Calculated properties

At the r2SCAN level, TiSi3C4 (No. 156) (on the lattice of ZrSi3C4) shows a calculated smallest direct gap of 1.296 eV. According to PBE, Zr3Co2Ge3 (Cmcm) has a volume of 17 Å³ per atom. According to r2SCAN, PbFCl-type BaFCl has a volume of 23 Å³ per atom. Experimentally, BaFCl (P4/nmm) has a volume of 23.56 Å³/atom (diffraction). At the PET-OMat-S (machine-learned potential) level, MnSe (No. 194) (+1% uniaxial strain along [0001]) (remark: without LO-TO splitting) shows a top optical phonon of 186 cm⁻¹.